Calculated properties

Calculations on Ag (Fm-3m) (+1.5% biaxial strain in the (001) plane) with EAM (force field) yield a V/N of 17.2 A^3/atom. Experiment gives unstrained Ag (Fm-3m) a volume of 17.06 Å³/atom (diffraction).